Simulation summary

formula  symmetry  system  theory  remark  result  expt.
ordered Mg$_{0.5}$Zn$_{0.5}$O  P$\bar{4}$m2, tetragonal  (001) plane strained biaxially by +2.4%  optB88-vdW  -  mean electron mass 0.26 electron masses  -
GeSi3O8  C2/m  -  rigid-ion Morse (force field)  -  volume 9 Å³ per atom  -
ordered Cd$_{0.5}$Hg$_{0.5}$S  P3m1, trigonal  -  DFT-PBE  -  lowest optical phonon at the zone centre (negative if imaginary) 32.81 cm⁻¹  -
L12 Ni$_{3}$Mn  -  -  DFT-PBEsol  -  volume 11 Å³ per atom  volume 11.60 Å³/atom (diffraction)
PdNiSi  F$\bar{4}$3m, cubic  -  DFT-r2SCAN  -  volume 14 Å³ per atom  -
niobium metal  Im$\bar{3}$m, cubic  -  DFT-PBE  -  volume 18 Å³ per atom  volume 18.07 Å³/atom (diffraction)
Mg2Bi  P-6m2  -  DFT-PBE  -  density 5.382 g/cm³; mean distance to the nearest neighbour 3.127 Å; lattice constant a 5.146 Å; lattice constant c 3.466 Å; shortest distance from Bi to another atom 2.971 Å  -
K$_{2}$NiO$_{2}$  I4/mmm, tetragonal  (001) in-plane biaxial strain of -3.6%, no out-of-plane cell relaxation  PW91  -  net moment 0.4 μB per atom  -
TiMo  Pm-3m  -  EAM (force field)  -  shear modulus (Hill average) 85.55 GPa; Young's modulus (Hill average) 221.2 GPa; energy relative to the Cmmm structure 61.55 meV/atom; Poisson's ratio (Hill average) 0.293; longitudinal speed of sound in a polycrystal 6.327 km/s; transverse speed of sound in a polycrystal 3.425 km/s  -
ordered Ga$_{0.5}$Al$_{0.5}$BN$_{2}$  Cm, monoclinic  uniaxial [001] strain of +3%  DFT-PBEsol  -  lattice constant a 10.54 Å; lattice constant b 2.810 Å; lattice constant c 5.165 Å; density 4.308 g/cm³; mean distance to the nearest neighbour 1.670 Å; shortest distance from B to its first shell of neighbours 1.534 Å  -
cadmium(II) chloride  -  ultrathin sheet, uniaxial strain of +1% in the sheet plane, transverse to the shortest primitive vector  DFT-HSE06  -  ionization potential 8.8 eV  -
ordered GaP$_{0.6}$As$_{0.4}$  Cm, monoclinic  -  PBE+D3(BJ)  doubtful: it includes the strain energy of another functional's geometry  energy of formation -0.3 eV per atom  -
BaSrPI  R3m, rhombohedral  -  DFT-PBEsol  -  mean electron mass 0.44 electron masses  -
LiZnAuSn  F$\bar{4}$3m, cubic  at 3 GPa  DFT-r2SCAN  -  calculated band gap 0.0 eV  -
Ge$_{2}$Ti$_{2}$Te$_{5}$  P$\bar{3}$m1, trigonal  uniaxial [11$\bar{2}$0] strain of +2%  rev-vdW-DF2  -  lattice constant a 3.817 Å; lattice constant c 18.38 Å; density 6.226 g/cm³; mean distance to the nearest neighbour 2.822 Å; shortest distance from Ge to its first shell of neighbours 2.918 Å; longest distance from Ge to its first shell of neighbours 3.258 Å  -
TiAl$_{3}$O$_{6}$  R3, rhombohedral  -  DFT-PBEsol  -  volume 9 Å³ per atom  -
Sc$_{2}$S$_{2}$Se  P$\bar{3}$m1, trigonal  -  PBE+D3(BJ)  -  energy of formation -1.5 eV per atom  -
rutile TiO2  P42/mnm  -2.4% uniaxial strain along [001]  DFT-PBE  -  mean transverse strain 0.819 %  -
LuCu$_{2}$In  Fm$\bar{3}$m, cubic  constrained to the LuAu$_{2}$In lattice  DFT-PBE  -  mean distance to the nearest neighbour 3.002 Å; mean distance from the Cu site to its 8 nearest neighbours 3.002 Å  -
Ag$_{2}$CuSn  Pmn2$_{1}$, orthorhombic  (001) plane strained biaxially by -2.4%  DFT-PBEsol  -  longest distance from Cu to its first shell of neighbours 3.041 Å; strain normal to the (001) plane 3.899 %  -
GeSi5  P-6m2  -  DFT-PBEsol  -  volume 20 Å³ per atom  -
TaW$_{3}$Mo$_{2}$N$_{6}$  P3m1, trigonal  -  DFT-PBEsol  -  volume 10 Å³ per atom  -
wurtzite InSb  P63mc  -  DFT-PBEsol  -  density 5.736 g/cm³; mean distance to the nearest neighbour 2.810 Å; lattice constant a 4.580 Å; lattice constant c 7.538 Å; mean distance from the Sb site to its 4 nearest neighbours 2.812 Å  InSb (P63mc): a = 4.571, c = 7.522 Å (nanostructure, X-ray diffraction); InSb (zincblende, F-43m): density 5780 kg/m³ (298 K)
BiRuFe$_{2}$O$_{6}$  R3, rhombohedral  -  SCAN  doubtful: it includes the strain energy of another functional's geometry  energy of formation -1.3 eV per atom  -
ordered TiVSi$_{1.5}$Ge$_{0.5}$  Pm, monoclinic  uniaxial [100] strain of -1.2%  DFT-PBE  -  volume 14 Å³ per atom  -
14H-silicon carbide  -  (0001) plane strained biaxially by +0.8%  PBE0@PBE  -  calculated smallest direct gap 4.592 eV  unstrained SiC (cubic, F-43m): smallest direct gap 6.0 eV (300 K)
ordered TlGaSe$_{1.5}$Te$_{0.5}$  P3m1, trigonal  uniaxial [11$\bar{2}$0] strain of -2.4%  PBE+D3(BJ)  -  volume 28 Å³ per atom  -
Ru$_{2}$Nb$_{3}$C$_{2}$N$_{3}$  Amm2, orthorhombic  -  DFT-PBE  -  calculated band gap 0.0 eV  -
Ba2SrZr3O9  Cmmm  -  DFT-r2SCAN  -  calculated smallest direct gap 4.025 eV  -
ordered W$_{0.5}$Mo$_{0.5}$SSe  P3m1, trigonal  uniaxial [11$\bar{2}$0] strain of +2%  PBE+D3(BJ)  -  hole mass (harmonic mean over directions) 0.725 m_e; energy relative to the unstrained cell 4.353 meV/atom; uniaxial stress, positive in tension 3.794 GPa  -
ordered Ga$_{0.5}$Al$_{0.5}$P  R3m, rhombohedral  -  DFT-PBE  -  mean electron mass 0.38 electron masses  -
lithium orthotantalate  Pmn2$_{1}$, orthorhombic  -  DFT-PBE  -  volume 12 Å³ per atom  Li3TaO4 (C2/c): volume 9.43 Å³/atom (293 K, diffraction)